Simulation summary

r²SCAN gives orthorhombic GeSi5 (Imm2) (uniaxial strain ε = -1.5% along [010]) a cell volume per atom of 20.3 Å3/atom.
GGA-PBEsol predicts that trigonal Al2As2BP (P3m1) has a cell volume per atom of 19.0 Å3/atom.
r2SCAN+SOC predicts that HfFeNiSi2 (I-4m2) has a cell volume per atom of 13.3 Å3/atom.
HSE gives MgCrF6 (R-3) a cell volume per atom of 12.9 Å3/atom. Measurements on it find a volume of 12.29 Å³/atom (diffraction).
DFT-LDA predicts that cubic gallium selenide (GaSe) (Fm-3m) has a cell volume per atom of 19.5 Å3/atom. Experimentally, GaSe (P63/mmc) has a volume of 24.24 Å³/atom (diffraction).
r2SCAN+SOC predicts that orthorhombic Ge2LaRu2Si4Y (Amm2) has a cell volume per atom of 18.1 Å3/atom.
r²SCAN gives orthorhombic Al2GaInSb4 (Pmm2) a cell volume per atom of 30.6 Å3/atom.
SOGGA predicts that tetragonal AsLaRh (I41md) ((001)-plane biaxial strain: -2.25%) has a cell volume per atom of 20.8 Å3/atom. Measurements on unstrained AsLaRh (I41md) find a volume of 21.84 Å³/atom (diffraction).